Simulation summary

- NiCoVSi6 (I4mm, tetragonal): PBEsol density ρ 4.642 g/cm^3, average distance from each atom to its closest neighbor 2.321 Å, lattice constant a 3.602 Å, cell parameter along the c axis 18.59 Å, V-site bond length averaged over the 8 nearest neighbours 2.530 Å
- L11 CuPt, -1% biaxial strain in the (0001) plane: LDA N(E) within ~0.2 eV of EF 0.373 states/eV per atom, average electron speed at the Fermi level 8.213 10⁵ m/s, average in-plane normal stress (+ tensile, − compressive) -5.334 GPa
- ordered Sn0.5Si0.5O2 (Cmmm, orthorhombic), +1% uniaxial strain along [100]: PBE static relative permittivity 13.7
- FeLiPO4 (Pnma, orthorhombic), +1.6% biaxial strain in the (100) plane: revPBE (remark: not the ground state) maximum site-projected spin moment 3.657 Bohr magnetons [lab value: unstrained FeLiPO4 (olivine, orthorhombic, Pnma): ordered moment 4.09 μB (for Fe, quoted from earlier work)]
- Zn2SeTe (P2): PBEsol ΔEf -0.38 eV/atom
- Ta2W3Ge2Si8 (Fmm2), +1% biaxial strain in the (001) plane: r²SCAN maximum first-shell Ta–neighbour separation r_max 2.705 Å, (001) out-of-plane strain -0.371 %
- y-Y2Si2O7, +2% uniaxial strain along [100]: PBEsol electron effective mass 0.48 m_0
- C49 TiSi2 (Cmcm), -3% uniaxial strain along [010]: PBE average volume per atom 14.1 Å³ per atom [lab value: unstrained TiSi2 (Fddd): volume 14.14 Å³/atom (diffraction)]
- In3ScO6 (R3, rhombohedral), -1% uniaxial strain along [11-20]: PBEsol (remark: doubtful) hole conductivity effective mass (directional harmonic mean) 1.905 m_0
- TiAs (P63/mmc, hexagonal): PET-OMat-S (machine-learned potential) ΔEf -0.91 eV/atom
- Al2SeS (P21/m): HSE06@PBE calculated minimum direct energy gap 2.419 eV
- InYAl2N4 (P-42m): PBEsol elastic Debye temperature θD 473.4 K
- Pb2InNbO6 (Pmm2), on the lattice of Pb2InVO6: HSE06 calculated band gap Eg 3.22 eV
- MnCo4Ni3 (P-4m2), -1% uniaxial strain along [001]: PBEsol net spin moment 1.43 Bohr magnetons per atom
- ordered InSe0.75S0.25, nanosheet, +2.4% biaxial strain in its plane: PBE calculated band gap Eg 1.06 eV
- WVO5 (Pmm2, orthorhombic): PET-OMat-S (machine-learned potential) lowest optical phonon frequency at Γ (imaginary shown as negative) 39.86 cm-1
- ordered Sc0.75Ga0.25N (R-3m, rhombohedral), +1.5% uniaxial strain along [11-20]: PET-OMat-S+D3(BJ) (machine-learned potential) average volume per atom 10.9 Å³ per atom
- CrF2 (P21/c, monoclinic): PBE maximum site-projected spin moment 4.061 Bohr magnetons [lab value: ordered moment 3.6 μB (for Cr, give or take 0.2, at 1.9 K, by neutron diffraction, on a powder)]
- Na3AuBr4 (I4/mmm): PBE density ρ 4.558 g/cm^3, average distance from each atom to its closest neighbor 2.922 Å, lattice constant a 6.002 Å, cell parameter along the c axis 11.85 Å, Na-site bond length averaged over the 6 nearest neighbours 3.002 Å
- ordered W0.5Mo0.5S2, nanosheet, +1.5% biaxial strain in its plane: HSE06 calculated band gap Eg 1.93 eV
- AlGa2As2Sb (P3m1, trigonal), +1.5% uniaxial strain along [11-20], other dimensions held: PBE0+D3(BJ)-ATM calculated band gap Eg 1.16 eV
- Sc3Y2N5 (R-3m, rhombohedral), -0.75% biaxial strain in the (10-10) plane: PBEsol strain energy per atom 2.007 meV per atom, average in-plane normal stress (+ tensile, − compressive) -3.303 GPa
- La2TaSbO8 (Cm), -1% biaxial strain in the (010) plane: PBEsol maximum first-shell O–neighbour separation r_max 2.084 Å, (010) out-of-plane strain 0.516 %
- WHg2O4 (I4/mmm, tetragonal): r²SCAN N(E) within ~0.2 eV of EF 0.301 states/eV per atom